Computed values

[optB88-vdW] orthorhombic HAlS2 (space group Pmn2_1): calculated band gap = 1.80 eV
[M05-2X] Cd3Zn4Te7 (space group Cm): calculated band gap = 4.15 eV
[HSEsol] epsilon-FeSi (space group P2_13), -1.5% equibiaxial strain in (110): calculated band gap = 1.40 eV; vs expt.: unstrained FeSi (B20, P213): band gap 0.05 eV (at low temperature, approximate)
[HSE06+D3(BJ)] monoclinic C12H12S4 (space group P2_1/c), under 1 GPa pressure: calculated band gap = 2.27 eV
[HSE06] rhombohedral Zn5SSe3Te (space group R3m): calculated band gap = 0.00 eV
[SCAN] SrNiRuGe2 (space group I-4m2), +1.6% biaxial strain in the (100) plane, other dimensions held: calculated band gap = 0.00 eV
[HSE12s] rhombohedral ScNiO3 (space group R3c): calculated band gap = 0.00 eV
[OFR2] Ta8Ge (space group I4/mmm), on the lattice of Ta8Sn: calculated band gap = 0.00 eV
[LDA] TiSOCl6 (space group P-1): calculated band gap = 2.29 eV
[PBEsol] trigonal Ta2TiSiC4 (space group P3m1), 20% unlike-species pairs, P3m1 ordering: calculated band gap = 0.00 eV
[r2SCAN] monoclinic Sc4SnTe4 (space group C2/m): calculated band gap = 0.00 eV
[LDA] monoclinic Ta6CuC3S6 (space group C2/m): calculated band gap = 0.00 eV
[N12-SX] zircon ScVO4: calculated band gap = 4.26 eV; vs expt.: optical gap 3.49 eV (77 K, lowest band of the luminescence excitation spectrum)
[WC] Pb3Ge5 (space group R3m), on the lattice of Sn3Ge5: calculated band gap = 0.00 eV
[SCAN] monoclinic KVSe2O8 (space group C2/m): calculated band gap = 0.84 eV
[PBEsol] tetragonal Ti4FeRh (space group P4/mmm): calculated band gap = 0.00 eV